Simulation summary

formula	space group	case	lab value	method	remark	result
Co2TiGa	Fm-3m, No. 225	-	a = 5.85 Å (Heusler)	DFT (PBE)	-	lattice parameter a 5.834 Å
CdSb	Pbca	-	-	r2SCAN0	-	calculated minimum direct band gap 1.54 eV
PbO	P4/nmm	-	static permittivity 25.9 (tetragonal, 298 K)	B3LYP	it relaxed far from the starting structure	static dielectric constant ε0 11.5
low-BaSi2O5	-	-	volume 15.05 Å³/atom (diffraction)	r2SCAN+D4	-	V/N 14.9 Å³ per atom
HoAu2	I4/mmm, No. 139	-	-	rVV10	-	ΔHf -0.90 eV per atom
β-MnS	F-43m	-	-	r2SCAN+D3	in its own antiferromagnetic order	magnetization M 0.00 μB per atom
rock-salt TiC	Fm-3m	-	bulk modulus 242 GPa (rock-salt)	vdW-DF2	-	bulk modulus B 223 GPa
Ba3V4O13	C2/c	-	static permittivity 9.6 (polycrystal, microwave dielectric measurement)	HSEsol	-	static dielectric constant ε0 9.8
zircon-type ScPO4	I41/amd, No. 141	-	-	HSE06 hybrid DFT	the highest of several in any direction	zone-centre longitudinal optic mode frequency 1223 cm⁻¹
SrAl2O4	P21	on the r2SCAN structure	band gap 6.5 eV	an optimally tuned hybrid with spin-orbit coupling	-	calculated minimum direct band gap 7.83 eV
TaMn2	P63/mmc	-	-	revPBE	in its own antiferromagnetic order	magnetization M 0.00 μB per atom
A15 V3Si	Pm-3n, No. 223	-	Young's modulus 213 GPa (ultrasonic), Poisson's ratio 0.298, C11 233.6 GPa (single crystal, 77 K, ultrasonic), C12 151 GPa (A15, single crystal, 77 K)	revTPSS	-	rigidity modulus μ of the isotropic aggregate 58.0 GPa; isotropic Young's modulus 160 GPa; Poisson coefficient ν in the isotropic approximation 0.375; elastic constant C11 268 GPa; elastic constant C12 185 GPa; elastic constant C13 185 GPa
chalcopyrite ZnSnAs2	I-42d, No. 122	-	band gap 0.67 eV	PBE0	-	calculated band gap 1.24 eV
spinel Sn3N4	Fd-3m, No. 227	using the r²SCAN-relaxed structure	band gap 1.55 eV (γ, spinel)	G₀W₀@HSE06	-	calculated minimum direct band gap 1.88 eV
filled skutterudite PrFe4P12	-	-	-	PBE+D3	-	ΔHf -0.74 eV per atom
strontianite (SrCO3)	Pnma, No. 62	-	formation enthalpy -1218 kJ/mol (strontianite, 298 K)	r2SCAN+D3	-	ΔHf -2.50 eV per atom